compound  symmetry  experiment  functional  result
InAlO3  C2/c  -  r2SCAN  bulk modulus 168 GPa
Cs2K2MgIn2As4  Pccm  -  r2SCAN+rVV10  bulk modulus 21 GPa
Ag  P-3m1  Ag (Fm-3m): volume 17.05 Å³/atom (293 K, diffraction)  r2SCAN+rVV10  average volume per atom 18.4 A^3/atom
YPt5As  P4/mmm  -  r2SCAN  E_f -0.78 eV per atom